First-principles data

formula, space group, case, method, result, experiment
Ba5P4, Pnma, -0.8% axial strain in the [001] direction, B3LYP, calculated smallest direct gap 2.327 eV, -
Cd3P2, Ia-3, -, DFT-r2SCAN, calculated band gap 0.5 eV, "Cd3P2 (tetragonal, P42/nmc): band gap 0.55 eV (low (cryogenic) temperature)"
orthorhombic BaSi2, -, -, PET-OMat-S (machine-learned potential), volume 30 Å³/atom, volume 29.03 Å³/atom (diffraction)
YLuAl2O6, P-3m1, -1% biaxial strain in the (0001) plane, DFT-PBE, "energy relative to the unstrained cell 1.849 meV/atom; mean in-plane stress, positive in tension -2.483 GPa", -